Simulation summary

According to r2SCAN, CrLi2NaO4 (No. 121) (P = 2.5 GPa) has a cell length a of 4.980 Å, a cell parameter along the c axis of 6.867 Å, a density of 2.980 g/cm3, a nearest-neighbor distance averaged over all atoms of 1.847 Å, a minimum first-shell distance around Li of 1.942 Å and a longest Li bond length in the first coordination shell of 1.942 Å.
According to HSE06+D3, C2MgN2Se2 (No. 14) (P = 1.5 GPa) has a cell length a of 5.447 Å, a cell parameter along the b axis of 3.783 Å, a cell parameter along the c axis of 12.39 Å, a density of 3.049 g/cm3, a nearest-neighbor distance averaged over all atoms of 1.470 Å and a minimum first-shell distance around C of 1.163 Å.
At the r²SCAN+D3(BJ) level, Sb3InTe6 (No. 160) shows a cell length a of 4.279 Å, a cell parameter along the c axis of 61.13 Å, a density of 6.403 g/cm3 and a nearest-neighbor distance averaged over all atoms of 3.003 Å.
At the HSE06 level, ordered Cs0.5Na0.5Br (No. 129) shows a cell length a of 5.456 Å, a cell parameter along the c axis of 10.62 Å, a density of 3.318 g/cm3, a nearest-neighbor distance averaged over all atoms of 3.013 Å, a minimum first-shell distance around Na of 2.795 Å and a longest Na bond length in the first coordination shell of 2.879 Å.
According to r²SCAN+D3(BJ), NbW3S4Se4 (Imm2) (+1% uniaxial strain along [001]) has a cell length a of 3.266 Å, a cell parameter along the b axis of 25.35 Å, a cell parameter along the c axis of 5.722 Å, a density of 7.632 g/cm3, a nearest-neighbor distance averaged over all atoms of 2.459 Å and a minimum first-shell distance around Nb of 2.446 Å.
At the r2SCAN level, CaYAg2Ga4 (Amm2) shows a cell length a of 6.632 Å, a cell parameter along the b axis of 4.554 Å, a cell parameter along the c axis of 10.37 Å, a density of 6.612 g/cm3, a nearest-neighbor distance averaged over all atoms of 2.733 Å and a minimum first-shell distance around Y of 3.049 Å.
At the r2SCAN level, GaNi3 (No. 139) (ε_[110] = -1.5%, uniaxial) shows a cell length a of 3.608 Å, a cell parameter along the c axis of 6.771 Å, a density of 9.264 g/cm3, a nearest-neighbor distance averaged over all atoms of 2.474 Å, a minimum first-shell distance around Ga of 2.474 Å and a longest Ga bond length in the first coordination shell of 2.566 Å.
At the r²SCAN+D3(BJ) level, CdI2-type SiS2 (P-3m1) shows a cell length a of 3.275 Å, a cell parameter along the c axis of 5.850 Å, a density of 2.818 g/cm3 and a nearest-neighbor distance averaged over all atoms of 2.301 Å. When SiS2 (orthorhombic, Ibam) is measured, the density is 2.04 g/cm³.
According to r2SCAN, Fe2La2O3S2 (No. 139) (ε_[110] = +2.4%, uniaxial) has a cell length a of 4.061 Å, a density of 5.669 g/cm3, a nearest-neighbor distance averaged over all atoms of 2.312 Å, a minimum first-shell distance around O of 2.031 Å and a longest O bond length in the first coordination shell of 2.373 Å. Experimentally, unstrained Fe2La2O3S2 (anti-Sr2MnO2Mn2Sb2 type, tetragonal, I4/mmm) has a = 4.044, c = 17.879 Å (300 K, powder X-ray diffraction).
At the HSE06 level, HgCd2S2Te (No. 8) shows a cell length a of 14.36 Å, a cell parameter along the b axis of 4.330 Å, a cell parameter along the c axis of 6.103 Å, a density of 5.962 g/cm3, a nearest-neighbor distance averaged over all atoms of 2.601 Å and a ∠(a, c) of the conventional cell of 115.0 deg.
At the r²SCAN+D3(BJ) level, C6H6N2OS2 (No. 4) shows a cell length a of 9.023 Å, a cell parameter along the c axis of 10.03 Å, a density of 1.623 g/cm3, a nearest-neighbor distance averaged over all atoms of 1.213 Å, a ∠(a, c) of the conventional cell of 116.2 deg and a minimum first-shell distance around H of 1.012 Å.
According to r2SCAN, In5BN5P (No. 8) has a cell length a of 18.41 Å, a cell parameter along the b axis of 3.631 Å, a cell parameter along the c axis of 5.543 Å, a density of 6.158 g/cm3, a nearest-neighbor distance averaged over all atoms of 2.003 Å and a ∠(a, c) of the conventional cell of 93.03 deg.
At the r2SCAN level, NiAs-type VS (P = 2.5 GPa) shows a cell length a of 3.157 Å, a cell parameter along the c axis of 6.051 Å, a density of 5.276 g/cm3, a nearest-neighbor distance averaged over all atoms of 2.369 Å, a minimum first-shell distance around S of 2.369 Å and a longest S bond length in the first coordination shell of 2.369 Å. As measured, VS (B8_1, P63/mmc) at ambient pressure has a = 3.36, c = 5.813 Å. As measured, VS (hexagonal, P63/mmc) at ambient pressure has a density of 4.89 g/cm³ (theoretical density).
At the PBEsol level, Heusler AlCo2Ta shows a cell length a of 5.899 Å, a density of 10.54 g/cm3, a nearest-neighbor distance averaged over all atoms of 2.555 Å, a minimum first-shell distance around Co of 2.555 Å and a longest Co bond length in the first coordination shell of 2.555 Å. Measurements on it find a = 5.927 Å (L2_1 (Heusler)).
According to r2SCAN, Ga4Nb3Ti (No. 25) (+1% isotropic strain within the (001) plane) has a cell length a of 3.564 Å, a cell parameter along the b axis of 3.784 Å, a cell parameter along the c axis of 9.853 Å, a density of 7.567 g/cm3, a nearest-neighbor distance averaged over all atoms of 2.549 Å and a minimum first-shell distance around Nb of 2.629 Å.
According to r2SCAN, Nb4W5 (I4/mmm) has a cell length a of 9.676 Å, a cell parameter along the c axis of 3.208 Å, a density of 14.27 g/cm3, a nearest-neighbor distance averaged over all atoms of 2.760 Å, a minimum first-shell distance around Nb of 2.757 Å and a longest Nb bond length in the first coordination shell of 3.334 Å.
According to HSE06, Bi3SbSe3 (No. 11) has a cell length a of 9.005 Å, a cell parameter along the b axis of 4.232 Å, a cell parameter along the c axis of 12.27 Å, a density of 7.007 g/cm3, a nearest-neighbor distance averaged over all atoms of 2.805 Å and a ∠(a, c) of the conventional cell of 91.93 deg.
At the r2SCAN level, Ga4Ni4Ru3FeMn4 (No. 215) (ε_[111] = +0.75%, uniaxial) shows a cell length a of 5.854 Å, a density of 9.041 g/cm3, a nearest-neighbor distance averaged over all atoms of 2.507 Å, a minimum first-shell distance around Ni of 2.510 Å, a longest Ni bond length in the first coordination shell of 2.928 Å and an average Poisson strain of -0.167 %.
At the r2SCAN level, Sc4YN5 (No. 166) (ε_[1-100] = -2%, uniaxial) shows a cell length a of 3.201 Å, a cell parameter along the c axis of 39.90 Å, a density of 4.710 g/cm3, a nearest-neighbor distance averaged over all atoms of 2.256 Å, a minimum first-shell distance around Sc of 2.245 Å and a longest Sc bond length in the first coordination shell of 2.280 Å.
According to r2SCAN, Al5NiCoRu3 (No. 99) (P = 12 GPa) has a cell length a of 2.900 Å, a cell parameter along the c axis of 14.25 Å, a density of 7.700 g/cm3, a nearest-neighbor distance averaged over all atoms of 2.485 Å, a minimum first-shell distance around Ru of 2.485 Å and a longest Ru bond length in the first coordination shell of 2.994 Å.
According to PBEsol, Al5GaFe6 (No. 65) (ferromagnetic order) has a cell length a of 4.024 Å, a cell parameter along the b axis of 12.07 Å, a cell parameter along the c axis of 5.699 Å, a density of 6.474 g/cm3 and a nearest-neighbor distance averaged over all atoms of 2.454 Å.
At the r2SCAN level, ZrSrSb (No. 139) (+2.4% isotropic strain within the (001) plane) shows a cell length a of 4.598 Å, a cell parameter along the c axis of 17.37 Å, a density of 5.439 g/cm3, a nearest-neighbor distance averaged over all atoms of 3.191 Å, a minimum first-shell distance around Sb of 3.100 Å and a longest Sb bond length in the first coordination shell of 3.627 Å.
At the r2SCAN level, Ni2RuMgC (No. 123) shows a cell length a of 3.807 Å, a cell parameter along the c axis of 3.976 Å, a density of 7.341 g/cm3 and a nearest-neighbor distance averaged over all atoms of 2.078 Å.
At the r2SCAN level, In3Ca7O2 (No. 65) shows a cell length a of 4.814 Å, a cell parameter along the b axis of 23.93 Å, a cell parameter along the c axis of 4.938 Å, a density of 3.836 g/cm3 and a nearest-neighbor distance averaged over all atoms of 2.610 Å.